[GGA-PBEsol] La2NiO4 in Fmmm, +2.4% biaxial strain parallel to (110): volume = 13.3 Å³ per atom; vs experiment: unstrained La2NiO4 (Cmce): volume = 13.44 Å³/atom (diffraction)
[MACE-MPA-0 (machine-learned potential)] YRu2Si2 in I4/mmm: volume = 17.0 Å³ per atom
[PET-MAD-S 1.6 (machine-learned potential)] ordered Sc0.5In0.5N in P4/mmm, uniaxial strain ε = +0.5% along [110]: volume = 12.0 Å³ per atom
[GGA-PBE] NbCd3 in Pm-3m: volume = 19.8 Å³ per atom; vs experiment: volume = 18.72 Å³/atom (diffraction)
[MACE-MPA-0 (machine-learned potential)] ordered Sn0.25Si0.75 in P-4m2: volume = 24.0 Å³ per atom
[PBE+D3(BJ)] ordered In0.75Ga0.25Se in P3m1: volume = 28.2 Å³ per atom
[GGA-PBE] MgCoAu in Amm2, at 5 GPa: volume = 15.1 Å³ per atom
[r²SCAN+rVV10] B2 MnRh: volume = 13.7 Å³ per atom; vs experiment: volume = 14.20 Å³/atom (diffraction)
[LAK] Ge2SiC in P-4m2, +1% biaxial strain parallel to (100): volume = 17.2 Å³ per atom
[GGA-PBEsol] ordered Ba0.5Sr0.5ZrO3 in P4/mmm: volume = 14.4 Å³ per atom
[GFN1-xTB (tight binding)] PbSi7C4Ge4 in P3m1: volume = 17.4 Å³ per atom
[r²SCAN+rVV10] ordered Hf0.25Zr0.75Se2 in P-3m1: volume = 25.5 Å³ per atom
[GGA-PBEsol] WTiO4 in Pmn21, under 6 GPa pressure: volume = 10.5 Å³ per atom
[PBE+D3(BJ)] cadmium oxide (CdO) in Fm-3m: volume = 13.3 Å³ per atom; vs experiment: volume = 12.94 Å³/atom (diffraction)
[GGA-PBE] Pb2ZnF6 in I4/mmm: volume = 14.6 Å³ per atom
[PET-OMAD-S (machine-learned potential)] ordered Ga0.75Al0.25As in P3m1: volume = 22.8 Å³ per atom
[PET-OMat-S+D3(BJ) (machine-learned potential)] AgCu5Cl6 in P3m1, uniaxial strain ε = -0.75% along [11-20]: volume = 19.7 Å³ per atom
[PET-OMAD-S (machine-learned potential)] InNaO in P4/mmm, -1.2% biaxial strain in the (001) plane: volume = 16.4 Å³ per atom
[revTPSS] thallium tantalum selenide (Tl3TaSe4) in I-43m: volume = 30.8 Å³ per atom
[PET-MAD-S 1.6 (machine-learned potential)] Hf2ZrSnS8 in I-42m: volume = 20.9 Å³ per atom
[r²SCAN] Cr3Pb in Pm-3n (remark: doubtful): volume = 14.1 Å³ per atom
[GGA-PBEsol] BiRuTi2O6 in R3: volume = 11.3 Å³ per atom
[r²SCAN+rVV10] PbTiO2Te in I4mm: volume = 17.5 Å³ per atom
[PBE+D3(BJ)] Cd2SbBr in P3m1: volume = 30.2 Å³ per atom